DFT results

Task: estimate the HSE06 result for the (110) surface of CdPo [F-43m] (7.1 Å film).
Answer: computed bandgap energy 1.53 eV

Q: What does HSE06 give for the neutral Bi_Te defect (site 1 of 3) in Sn4BiTe5 [R-3m, #166] (30-atom supercell, elemental reference states) (remark: doubtful: it includes the strain energy of another functional's geometry)?
A: The defect formation enthalpy ΔH_f is 0.38 eV.

Q: What does HSE06 give for the neutral V_Te defect (6-fold site) in Ba2Bi2O2Te3 [C2/m, #12] (27-atom supercell)?
A: The computed widest DOS gap near the Fermi level E_F is 1.154 eV and the computed highest occupied to lowest unoccupied eigenvalue gap is 1.154 eV.

Task: estimate the PET-MAD-S 1.6 (machine-learned potential) result for AlN [P42/mnm, #136].
Answer: second-order elastic constant C44 108.2 GPa, Hill-averaged Poisson ratio 0.263, empirically estimated Vickers hardness 15.64 GPa, longitudinal sound velocity v_l (polycrystalline) 10.13 km/s, S-wave velocity of the polycrystalline material 5.740 km/s and Debye temperature Θ_D from the average sound velocity 859.1 K
As measured, AlN (P63mc) has a Poisson's ratio of 0.24 (ceramic) and a longitudinal speed of sound of 10.7 km/s (ceramic, density 3.23 g/cm3). As measured, AlN (hexagonal, P63mc) has a Knoop hardness of 1230 kgf/mm² (load 1 kgf) and a Debye temperature of 950 K (from elastic constants, from polycrystalline elastic constants). As measured, AlN (wurtzite, P63mc) has a transverse speed of sound of 6333 m/s, or 6.333 km/s.

Q: What does HSE06+D3 give for a sheet of Bi2Se2Te [R3m, #160] (2 ML)?
A: The computed bandgap energy is 0.87 eV.
Measurements on bulk Bi2Se2Te (alloy, R-3m) find a band gap of 0.25 eV (ARPES at 10-80 K).

Task: estimate the HSE06 result for AcLaTl2Te4 [P2/m].
Answer: D_calc 6.756 g/cm3, ⟨d_NN⟩ 3.331 Å, lattice parameter a 8.199 Å, b-axis length 4.733 Å, c-axis lattice parameter 8.585 Å and conventional unit-cell parameter β 108.5 deg

Task: estimate the PBEsol result for a (10-10) slab of PtAgBi2 [P-3m1, #164] (thickness t = 3.8 Å) (remark: doubtful).
Answer: workfunction 4.34 eV

Q: What does r²SCAN give for a (100) slab of Sr2HfS4 [Pbam, #55] (thickness t = 18.2 Å)?
A: The EA is 3.44 eV.

Task: estimate the vdW-DF3-opt1 result for the Ta_V defect in VMo7 [P4/mmm, #123] (1 out of 4) (remark: doubtful: it includes the strain energy of another functional's geometry).
Answer: ΔE_sub -0.02 eV

Task: estimate the r²SCAN result for W3Cr [Fm-3m, #225].
Answer: cell volume per atom 14.9 A^3/atom

Q: What does MACE-MPA-0 (machine-learned potential) give for Nb4VGa3 [I4/mcm, #140]?
A: The E_form is -0.36 eV per atom.

Task: estimate the r²SCAN result for a neutral O interstitial in Mg2Si [P4/nmm] (24-atom cell).
Answer: max. displacement of host atoms 0.313 Å

Q: What does r²SCAN give for BaIrPdO6 [P312, #149]?
A: The total magnetic moment per atom is 0.33 μB/atom.

Task: estimate the PBEsol result for the Ag_Rh defect (9-fold site) in ZrRhSn [P-62c, #190] (1 out of 12).
Answer: ΔE_sub 2.18 eV

Q: What does BEEF-vdW give for a (10-10) slab of MgY3N [R-3c, #167] (thickness t = 7.9 Å)?
A: The workfunction is 3.05 eV.

Task: estimate the r²SCAN result for the N_O defect (next to 2 Ta) in Ba3Ta2TiO9 [P-3m1, #164] (1 out of 27).
Answer: electronic density of states near the Fermi level (within about 0.4 eV) 0.234 states/eV per atom

Q: What does EAM (force field) give for W7Ag [Cmmm, #65] (remark: without LO-TO splitting)?
A: The highest phonon wavenumber at q = 0 (without LO–TO splitting) is 234 cm-1.

Q: What does PBEsol give for Fe4Co2SiGe [P-4m2, #115]?
A: The D_calc is 8.439 g/cm3, the ⟨d_NN⟩ is 2.409 Å, the average distance between Ge and its 8 nearest neighbours is 2.434 Å and the average distance between Si and its 8 nearest neighbours is 2.400 Å.

Q: What does PBEsol give for the Cd_Ta defect in trirutile-type MgTa2O6 (1 out of 8) (remark: doubtful: the moment doesn't fit the electron count, so bands are partly filled on this k-mesh)?
A: The net spin magnetic moment per cell is 1.536 μB and the maximum local spin moment is 0.220 μB.

Task: estimate the SG4 result for Sc substituting for Nb in MgNbPd6 [P4/mmm] (1 in 4) (remark: doubtful: it includes the strain energy of another functional's geometry).
Answer: ΔE_sub -1.00 eV

Task: estimate the LDA result for the Si_Al defect (site 1 of 2) in In3Ga3Al2As8 [Cm, #8] (1 out of 6) (remark: doubtful: it includes the strain energy of another functional's geometry).
Answer: ΔE_sub 1.57 eV

Q: What does r²SCAN give for the neutral V_Ga defect in LaPdGa2Al4 [P4/mmm, #123] (32-atom supercell)?
A: The electronic density of states near the Fermi level (within about 0.4 eV) is 0.266 states/eV per atom.

Task: estimate the mBEEF result for a neutral Pt vacancy (site 1 of 3) in Sr2Pt4AlSi3 [P-4m2] (30-atom cell, from the pure elements) (remark: doubtful: it includes the strain energy of another functional's geometry).
Answer: defect formation enthalpy ΔH_f 2.05 eV

Q: What does r²SCAN give for In3PAs2 [Imm2, #44]?
A: The direction-averaged hole mass m_h (harmonic mean) is 0.078 mₑ.